{"compound": "cubic Ca2Sn", "space_group": "Fm-3m", "system": "+1% uniaxial strain along [001]", "method": "TM", "volume [Å³/atom]": 35.3}
{"compound": "C3GeSi4", "space_group": "Pmm2, no. 25", "method": "r2SCAN", "lowest optical phonon at the zone centre (negative if imaginary) [cm⁻¹]": 150.1}
{"compound": "MoPt3", "space_group": "P63/mmc", "method": "GAM", "density of states within about 0.4 eV of the Fermi level [states/eV per atom]": 0.947}
{"compound": "Ir2Cu2Ni", "space_group": "R-3m", "system": "on the lattice of Ir2Cu2Pd", "method": "r2SCAN", "net moment [μB/atom]": 0.12}
{"compound": "Co-Fe-Ga compound Co2FeGa", "space_group": "P4/mmm, no. 123", "method": "PET-OMat-S (machine-learned potential)", "energy of formation [eV/atom]": -0.18, "measured": "Co2FeGa (Fm-3m): formation enthalpy = -103.2 kJ/mol (powder, 298 K, high-temperature direct synthesis calorimetry)"}
{"compound": "Mg-La-Cu compound MgLaCu2", "space_group": "P6_3/mmc, no. 194", "method": "MS-B86bl", "volume [Å³/atom]": 20.9}
{"compound": "TiMoPtAl3", "space_group": "Amm2", "method": "r2SCAN", "volume [Å³/atom]": 15.0}
{"compound": "C3Cd2MgN6", "space_group": "C2/m, no. 12", "method": "PET-OMAD-S (machine-learned potential)", "bulk modulus [GPa]": 95}